First-principles data

PBEsol run on tungsten titanium tin sulfide WTi₂SnS₈ in C2/m finished: electronic DOS in a window of about ±0.4 eV centered on the Fermi energy = 0.386 states/eV per atom
optB88-vdW run on GeSi₄C₄Sn in P3m1, under biaxial strain of +2% in the (101̄0) plane finished: electronic DOS in a window of about ±0.2 eV centered on the Fermi energy = 0.133 states/eV per atom
r²SCAN+rVV10 run on shcherbinaite (vanadia) finished: cell volume per atom = 12.3 Å^3/atom; vs lab value: volume = 12.91 Å³/atom (diffraction)
r2SCAN run on Y3Al2 in P42/mnm finished: electronic DOS in a window of about ±0.4 eV centered on the Fermi energy = 1.036 states/eV per atom
LDA run on tungsten titanium oxide WTi₃O₈ in Cm finished: ΔE_f = -3.10 eV atom⁻¹
revTPSS run on cadmium zinc telluride CdZnTe₂ in P4̄m2, under biaxial strain of -2% in the (001) plane finished: orientationally averaged effective hole mass (harmonic average) = 0.191 mₑ, E_strain = 5.398 meV/atom, direction-averaged in-plane stress σ_ip (positive for tension) = -1.007 GPa
PBE+D3(BJ) run on hafnium zirconium titanium sulfide HfZrTiS₆ in R3 finished: ΔE_f = -1.57 eV atom⁻¹
PBEsol run on KTi₂CP in P4mm, under biaxial strain of -1.5% in the (110) plane finished: (110) out-of-plane strain = 0.554 %
SevenNet-l3i5 (machine-learned potential) run on HfZrMoNb₂N₅ in Imm2 finished: cell volume per atom = 11.3 Å^3/atom
PBEsol run on lead hafnium oxide in Pm3̄m, fixed PbTiO₃ cell finished: electron effective mass = 0.24 mₑ
PBE run on La2PbHfO6 in R-3 finished: computed band gap = 2.57 eV
RPBE run on zinc telluride in P6₃mc finished: ΔE_f = -0.50 eV atom⁻¹; vs lab value: ZnTe (zincblende, F-43m): formation enthalpy = -120.5 kJ/mol (298 K)
PET-MAD-S 1.6 (machine-learned potential) run on barium strontium mercury arsenide BaSrHgAs₂ in P3m1, uniaxial strain ε = +1.5% along [11̄00] finished: cell volume per atom = 31.0 Å^3/atom
PET-MAD-S 1.6 (machine-learned potential) run on MgZn3S4 in P3m1, -2.4% uniaxial strain along [0001] finished: E_strain = 3.949 meV/atom, uniaxial stress (tension positive) = -2.547 GPa
SevenNet-0 (machine-learned potential) run on indium aluminum sulfide InAlS₃ in P6₃/mmc finished: lowest zone-centre optic mode frequency (negative when imaginary) = 50.10 1/cm
r2SCAN run on YCd₃ intermetallic in Fm3̄m, under 4 GPa pressure finished: electronic DOS in a window of about ±0.2 eV centered on the Fermi energy = 0.287 states/eV per atom, average Fermi velocity = 9.238 10⁵ m/s
PBEsol run on Cs2ZrBr3I3 in R3m finished: cell volume per atom = 39.3 Å^3/atom
rev-vdW-DF2 run on Al₃B₅N₈ in Pm finished: lattice parameter a = 7.752 Å, b lattice parameter = 2.673 Å, cell length c = 8.783 Å, density = 2.405 g cm⁻³, nearest-neighbor distance averaged over all atoms = 1.525 Å, lattice angle β of the conventional cell = 110.4 deg
vdW-DF-cx run on tin germanide Sn₃Ge₅ in Pm, under 0.5 GPa pressure finished: electronic DOS in a window of about ±0.4 eV centered on the Fermi energy = 0.082 states/eV per atom
r2SCAN run on potassium hexabromorhenate(IV) in Fm3̄m, fixed K₂ReCl₆ cell finished: Voigt-Reuss-Hill Poisson ratio ν_VRH = 0.330, polycrystalline P-wave velocity = 3.638 km s⁻¹, polycrystalline transverse sound velocity = 1.833 km s⁻¹, Debye temperature (elastic) = 205.1 K
LDA (VWN) run on aluminium antimonide finished: computed direct gap E_g,dir = 1.302 eV; vs lab value: smallest direct gap = 2.3 eV (zincblende, 295 K, critical point E0, electroreflectance)
PET-MAD-S 1.6 (machine-learned potential) run on InGaN2 in P3m1, +0.75% uniaxial strain along [1-100] finished: lowest zone-centre optic mode frequency (negative when imaginary) = 111.4 1/cm
SevenNet-0 (machine-learned potential) run on strontium cadmium antimonide SrCd₂Sb₂ in P3̄m1 (remark: without LO-TO splitting) finished: highest phonon wavenumber at q = 0 (without LO–TO splitting) = 122 1/cm
PBE run on hafnium nickel silicide HfNi₂Si₂ in I4/mmm, under 6 GPa pressure finished: electronic DOS in a window of about ±0.2 eV centered on the Fermi energy = 0.519 states/eV per atom